Calculated properties

cubic GaAs by DFT (PBEsol) → mean atomic volume 23 Å3/atom [measured: volume = 22.59 Å³/atom (diffraction)]
AlB2-type NbB2 (space group P6/mmm) by r2SCAN meta-GGA → mean atomic volume 9 Å3/atom
ZrSc2B6 (space group R-3m) by PET-OMAD-S (machine-learned potential) → mean atomic volume 10 Å3/atom
cubic CsCaBr3 by DFT (PBEsol) → mean atomic volume 36 Å3/atom
B1 NaI by DFT-LDA → mean atomic volume 31 Å3/atom [measured: volume = 33.90 Å³/atom (diffraction)]
B4 ZnO, +1.2% (0001) biaxial strain by rigid-ion Morse (force field) → mean atomic volume 12 Å3/atom [measured: unstrained ZnO (P63mc): volume = 11.90 Å³/atom (293 K, diffraction)]
rutile RuO2, +2% (001) biaxial strain by DFT-LDA → mean atomic volume 10 Å3/atom [measured: unstrained RuO2 (P42/mnm): volume = 10.45 Å³/atom (diffraction)]
KAlGe (space group P4/nmm) by DFT (PBEsol) → mean atomic volume 25 Å3/atom
rock-salt CaSe by PBE+D3(BJ) → mean atomic volume 25 Å3/atom
zinc-blende GaSb, -2.4% (001) biaxial strain by r2SCAN meta-GGA → mean atomic volume 28 Å3/atom
B3N2As (space group I-4m2), -0.8% biaxial strain in the (001) plane by DFT (PBE) → mean atomic volume 8 Å3/atom
C (space group Fd-3m), -1.6% biaxial strain in the (001) plane by DFT (PBEsol) → mean atomic volume 5 Å3/atom [measured: unstrained C (Fd-3m): volume = 5.67 Å³/atom (diffraction)]
ordered CdS0.5Se0.5 (space group P-4m2), -1% [001] uniaxial strain by DFT (PBEsol) → mean atomic volume 26 Å3/atom
InAuPdSn (space group P3m1) by DFT (PBE) → mean atomic volume 22 Å3/atom
TiTaZrAl5 (space group P4/mmm) by r2SCAN meta-GGA → mean atomic volume 17 Å3/atom
LiF (space group Fm-3m), +2% uniaxial strain along [001] by DFT (PBE) → mean atomic volume 9 Å3/atom [measured: unstrained LiF (Fm-3m): volume = 8.17 Å³/atom (diffraction)]
fcc Pt, +1.5% (001) biaxial strain by SevenNet-l3i5 (machine-learned potential) → mean atomic volume 16 Å3/atom [measured: unstrained Pt (Fm-3m): volume = 15.09 Å³/atom (diffraction)]
L12 LuAl3 by DFT (PBEsol) → mean atomic volume 18 Å3/atom
CaAl2Si2-type BaCd2As2 (space group P-3m1) by DFT-LDA → mean atomic volume 26 Å3/atom
BaAl2Si2 (space group I4/mmm) by PET-OMAD-S (machine-learned potential) → mean atomic volume 21 Å3/atom [measured: BaAl2Si2 (Pnma): volume = 23.12 Å³/atom (10 K, diffraction)]
ordered AlP0.5As0.5 (space group P3m1), +2.4% (0001) biaxial strain by DFT (PBEsol) → mean atomic volume 22 Å3/atom
antifluorite Li2O by DFT (PBEsol) → mean atomic volume 8 Å3/atom [measured: volume = 8.19 Å³/atom (diffraction)]
AuCuGe2 (space group P-3m1) by PET-MAD-S 1.6 (machine-learned potential) → mean atomic volume 17 Å3/atom
Co2ZrSi2 (space group I4/mmm), at 20 GPa by DFT-LDA → mean atomic volume 12 Å3/atom
YRu2Ge2 (space group I4/mmm) by DFT-LDA → mean atomic volume 17 Å3/atom [measured: volume = 17.56 Å³/atom (diffraction)]
C15 LuNi2 by DFT-LDA → mean atomic volume 14 Å3/atom [measured: volume = 14.69 Å³/atom (diffraction)]
WTaN2 (space group P3m1) by DFT (PBEsol) → mean atomic volume 12 Å3/atom
ordered Cd0.75Zn0.25S (space group P-4m2) by DFT (PBE) → mean atomic volume 25 Å3/atom
TaGa3 (space group Pm-3m) by rSCAN → mean atomic volume 16 Å3/atom [measured: TaGa3 (I4/mmm): volume = 16.05 Å³/atom (diffraction)]
CsCl-type MgLa by r2SCAN meta-GGA → mean atomic volume 31 Å3/atom [measured: volume = 31.29 Å³/atom (diffraction)]
B2 ScCu (space group Pm-3m) by r2SCAN meta-GGA → mean atomic volume 17 Å3/atom [measured: volume = 17.26 Å³/atom (diffraction)]
BeZn3Te4 (space group P-43m) by DFT (PBEsol) → mean atomic volume 26 Å3/atom